DFT results

r2SCAN meta-GGA gives ThCr2Si2-type LaNi2As2 a volume per atom of 17 A^3/atom.

r2SCAN meta-GGA gives orthorhombic Zr3As2 (Pnma, #62) a volume per atom of 20 A^3/atom.

r2SCAN meta-GGA gives wurtzite BeSe a volume per atom of 17 A^3/atom.

r2SCAN meta-GGA gives monoclinic RuPS (P21/c, #14) a volume per atom of 15 A^3/atom.

When Sc3RuC4 (C2/m) is measured, the volume is 11.50 Å³/atom (293 K, diffraction). r2SCAN meta-GGA gives monoclinic Sc3RuC4 (C2/m, #12) a volume per atom of 12 A^3/atom.

r2SCAN meta-GGA gives tetragonal Ba3SnO5 (I4/mcm, #140) a volume per atom of 18 A^3/atom.

r2SCAN+rVV10 predicts that tetragonal CdIn2SnAs4 (I-42m, #121) has a volume per atom of 28 A^3/atom.

Experimentally, KLi2BO3 (Pnma) has a volume of 11.82 Å³/atom (diffraction). r2SCAN meta-GGA gives orthorhombic KLi2BO3 (Pnma, #62) a volume per atom of 12 A^3/atom.

r2SCAN+U predicts that monoclinic CrTi2F9 (C2, #5) has a volume per atom of 15 A^3/atom.

Measurements on LiH2PO4 (Pna21) find a volume of 10.29 Å³/atom (diffraction). r2SCAN meta-GGA predicts that orthorhombic LiH2PO4 (Pna21, #33) has a volume per atom of 10 A^3/atom.

r2SCAN meta-GGA predicts that Sr3ErRhO6 (R-3c) has a volume per atom of 14 A^3/atom.

r2SCAN+rVV10 gives tetragonal Ag4TiSe4 (I-42m, #121) a volume per atom of 24 A^3/atom.

In experiments on MgCl2·2H2O (C2/m), the volume is 12.65 Å³/atom (298 K, diffraction). r2SCAN+rVV10 predicts that monoclinic MgCl2·2H2O (C2/m, #12) has a volume per atom of 12 A^3/atom.

In the lab, AgF (Fm-3m) shows a volume of 14.89 Å³/atom (diffraction). r2SCAN meta-GGA gives hexagonal AgF (P63/mmc, #194) a volume per atom of 14 A^3/atom.

r2SCAN meta-GGA gives triclinic BaAlSi5O2N7 (P1, #1) a volume per atom of 12 A^3/atom.

In the lab, Na3WO4Cl (P4/nmm) shows a volume of 16.83 Å³/atom (293 K, diffraction). r2SCAN meta-GGA predicts that Na3WO4Cl (P4/nmm) has a volume per atom of 16 A^3/atom.

r2SCAN meta-GGA gives Sr2CaRhO6 (P21/c) a volume per atom of 14 A^3/atom.

Experiment gives Ti3O5 (C2/m) a volume of 10.93 Å³/atom (diffraction). r2SCAN+U predicts that Ti3O5 (C2/m) has a volume per atom of 11 A^3/atom.

r2SCAN+rVV10 predicts that tetragonal MgHg3Te4 (I-42m, #121) has a volume per atom of 34 A^3/atom.

r2SCAN+U gives monoclinic GeV3O9 (Cc, #9) a volume per atom of 15 A^3/atom.

In experiments on Y4TiSi2O9F6 (Cmcm), the volume is 12.71 Å³/atom (diffraction). r2SCAN meta-GGA predicts that orthorhombic Y4TiSi2O9F6 (Cmcm, #63) has a volume per atom of 13 A^3/atom.

r2SCAN meta-GGA gives Hf3Zn3N (Fd-3m) a volume per atom of 15 A^3/atom.

r2SCAN meta-GGA predicts that monoclinic Ba5Nb2O9(O2) (C2/c, #15) has a volume per atom of 16 A^3/atom.

When TeO2 (P41212) is measured, the volume is 14.70 Å³/atom (diffraction). r2SCAN meta-GGA gives orthorhombic TeO2 (Fdd2, #43) a volume per atom of 16 A^3/atom.